Calculated properties

orthorhombic erbium bismuth tungsten oxide ErBiW2O9 (space group #62) by PBE0 -> lattice parameter a 31.959 Å, cell parameter along the b axis 5.629 Å, unit-cell parameter c 3.930 Å [experiment: a = 32.112, b = 5.64, c = 3.958 Å (293 K, diffraction, on the paper's own axes)]
B2 RuHf by rev-vdW-DF2 -> lattice parameter a 3.224 Å [experiment: a = 3.233 Å (diffraction)]